First-principles data

B2 RuHf [Pm3̄m] was studied in revPBE, where its density of states within about 0.2 eV of the Fermi level equals 0.230 states/eV per atom, its mean Fermi velocity equals 6.690 10⁵ m/s, its shear modulus (Hill average) equals 97.19 GPa, its Young's modulus (Hill average) equals 250.1 GPa, its elastic constant C11 equals 365.9 GPa and its elastic constant C12 equals 110.0 GPa.

Within GGA-PBE, CuGaAsCl [I2₁2₁2₁] is found to have a volume of 23.2 Å³/atom.

Within GGA-PBEsol, a sheet of MoS2 (-0.5% uniaxial strain along a shortest lattice vector) is found to have a theoretical smallest direct gap of 1.704 eV.

low quartz (SiO₂) (biaxial ε∥ = +0.8%, (0001) plane) was studied in non-SCC DFTB (tight binding), where its volume equals 12.5 Å³/atom. In experiments on unstrained SiO2 (P3221), the volume is 13.03 Å³/atom (diffraction).

HfTeO₄ [Cmmm] was studied in GGA-PBE, where its bulk modulus equals 172 GPa.

Fe3CoPdNi [Cm] was studied in GGA-PBEsol, where its lattice constant a equals 7.982 Å, its lattice constant b equals 3.606 Å, its lattice constant c equals 5.086 Å, its density equals 9.319 g/cm³, its mean distance to the nearest neighbour equals 2.478 Å and its β of the conventional cell equals 107.6 °.

ordered CdSn₀.₅Ge₀.₅As₂ [Aem2] was studied in LDA, where its energy of formation equals -0.04 eV/atom.

FeNiB [Fmmm] (-1% biaxial strain in the (100) plane) was studied in GGA-PBEsol, where its volume equals 8.5 Å³/atom.

ordered Cd₀.₂₅Hg₀.₂₅Zn₀.₅S [Cm] (biaxial ε∥ = -3%, (100) plane) was studied in GGA-PBEsol, where its volume equals 21.2 Å³/atom.

Within r²SCAN, Li₂Cu₂NCl [Immm] (biaxial ε∥ = +1%, (010) plane) is found to have a volume of 16.3 Å³/atom.

Within HSE06@PBE, Cd₂MgSe₃ [I4̄m2] is found to have a theoretical smallest direct gap of 2.023 eV.

Within GGA-PBE, rocksalt SrS [Fm3̄m] (remark: without LO-TO splitting) is found to have a top optical phonon of 173 cm-1. As measured, it has a zone-centre TO phonon of 194 cm⁻¹ (NaCl type).